Simulation summary

[r²SCAN+rVV10] CrF5 [Pbcm, #57]: largest spin moment on one atom = 0.880 μB
[r2SCAN meta-GGA] BaVS2O8 [R-3, #148]: largest spin moment on one atom = 2.460 μB
[r²SCAN+rVV10] Fr2AgInCl6 [Fm-3m], Mg substituting for In, 1 in 4: largest spin moment on one atom = 0.112 μB
[r²SCAN+rVV10] La2FeAlO6 [C2/m] (remark: not the ground state): largest spin moment on one atom = 4.043 μB
[PBEsol+SOC] PuOBr [P4/nmm]: largest spin moment on one atom = 4.644 μB, largest orbital moment on one atom, in size = 2.727 μB
[r²SCAN+D3(BJ)] BaRh2F12 [P-1, #2]: largest spin moment on one atom = 1.056 μB
[BLYP+U] fergusonite GdTaO4 [C2/c, #15]: largest spin moment on one atom = 6.839 μB
[LDA+U] MnS2O6F2 [P-3, #147], 2D sheet, 3-layer slab: largest spin moment on one atom = 4.643 μB, hole mass (harmonic mean over directions) = 1.905 m_e
[r²SCAN+rVV10] ZnRhF6 [R-3, #148]: largest spin moment on one atom = 0.640 μB
[r²SCAN+D3(BJ)] wolframite-type ZnMoO4, As-on-Zn substitution (As_Zn), sublattice concentration 1/4 (remark: doubtful: differences from other cells or methods may come from unequal k-meshes, smearings or other settings): largest spin moment on one atom = 0.376 μB
[DFT (PBEsol)] Rb4CuSi2O7 [P-1, #2]: largest spin moment on one atom = 0.548 μB
[DFT-LDA] Ge5C [P-3m1, #164], neutral C interstitial (C_i), cell size N_atoms = 36: largest spin moment on one atom = 0.000 μB
[r2SCAN meta-GGA] YMoN3 [Ama2, #40], neutral Mo vacancy (V_Mo), cell size N_atoms = 30: largest spin moment on one atom = 0.459 μB
[PBEsol+U] Pu4SO3F4 [I-42m, #121] (remark: doubtful: the result may have an error that comes from the set-up or the analysis): largest spin moment on one atom = 4.284 μB
[DFT (PBEsol)] calcite-type FeBO3, neutral B vacancy (V_B), cell size N_atoms = 40 (remark: doubtful: the result may have an error that comes from the set-up or the analysis): largest spin moment on one atom = 3.517 μB
[TM] NbNi3Se4 [P-43m] (remark: doubtful: the moment doesn't fit the electron count, so bands are partly filled on this k-mesh): largest spin moment on one atom = 0.752 μB
[HISS] BaCrS2(100) surface [P4/nmm, #129], 9.1 Å thin film: largest spin moment on one atom = 3.514 μB
[HSEsol] HfNb2Cr2N5 [R3m, #160], Co-on-Cr substitution (Co_Cr) (site 1 of 2), sublattice concentration 1/8: largest spin moment on one atom = 2.590 μB
[r2SCAN meta-GGA] Gd2O3, (11-20) thin film, thickness ≈ 7 Å, Sc substituted for the outermost Gd: largest spin moment on one atom = 6.881 μB
[N12] FrCuCl3 [C2/c, #15]: largest spin moment on one atom = 0.465 μB
[HSE06 hybrid DFT] Sc6ReO12 [R-3, #148], neutral Sc vacancy (V_Sc), cell size N_atoms = 38 (remark: doubtful: two programs disagree under PBEsol): largest spin moment on one atom = 0.780 μB
[rVV10] CoTeMoO6 [P21212, #18] (remark: not the ground state): largest spin moment on one atom = 2.557 μB; vs measured: ordered moment 3.444 μB (single crystal, for Co, 5 K, single-crystal neutron diffraction)
[r2SCAN meta-GGA] Na2NiPbO4 [P2/m, #10]: largest spin moment on one atom = 1.674 μB
[PBEsol+SOC] Cs7Fe4F15 [P21/c, #14]: largest spin moment on one atom = 3.638 μB, largest orbital moment on one atom, in size = 0.105 μB